Computed values

compound; symmetry; system; functional; remark; result; lab value
Pd4Cu; I4/mmm; -; HSE06; -; electronic density of states near the Fermi level (within about 0.2 eV) 1.029 states/eV per atom; -
(110)-oriented cubic intermetallic Mg2NiCu surface; Fm-3m; 8.7 Å thick layer; optPBE-vdW; -; E_surf 1.11 J/m2; -
tetragonal intermetallic CaLa5; P4/mmm; -; r²SCAN; -; "lattice parameter along the a axis 3.754 Å; lattice constant c 16.21 Å; ρ 5.343 g/cm^3; average nearest-neighbor distance 3.677 Å; minimum distance between any two atoms 3.638 Å"; -
ilmenite-type calcium stannate; -; point defect Ba_Ca, 1/6 substitution; PET-OMat-S (machine-learned potential); -; substitution energy E_sub 1.01 eV; -
chalcopyrite zinc silicon phosphide; -; point defect Ru_Zn, 25% Ru doping; PBEsol+DMFT; -; "largest paramagnetic-state d-shell local moment at long times 0.264 Bohr magnetons; max. instantaneous d moment 1.402 Bohr magnetons"; -
Mg2Cd3Te5; C2; (100) surface, 5.1 Å film; PBEsol; -; calculated Eg (direct) 1.644 eV; Cd0.6Mg0.4Te (alloy, F-43m): band gap 2.35 eV (film, 5 K)
cubic rubidium tantalum chloride Rb2TaCl6; Fm-3m; -; PBEsol; -; V/N 27.3 Å^3/atom; -
(10-10)-oriented trigonal intermetallic Zr2Pd4ZnAl surface; P-3m1; 7.4 Å thick layer; r²SCAN; -; electronic density of states near the Fermi level (within about 0.2 eV) 0.513 states/eV per atom; -
rhombohedral MoWS2Te2; R3m; point defect Sb_Mo, 1/4 substitution; PBEsol; doubtful: it includes the strain energy of another functional's geometry; substitution energy E_sub 3.86 eV; -
WSTe; -; point defect Bi_Te in a sheet, 1/12 substitution; PET-OMat-S (machine-learned potential); -; substitution energy E_sub 1.11 eV; -
(101)-oriented tetragonal La2SbO2 surface; I4/mmm; 11.5 Å thick layer; LDA; doubtful; vacuum work function 2.22 eV; -
PtNiAl3; P21/m; -; PET-OMat-S (machine-learned potential); -; "G_Hill 74.49 GPa; E_VRH 189.9 GPa; νH 0.274; aggregate compressional wave velocity VP 5.712 km/s; polycrystalline transverse sound velocity 3.185 km/s; θD from elastic constants 426.8 K"; -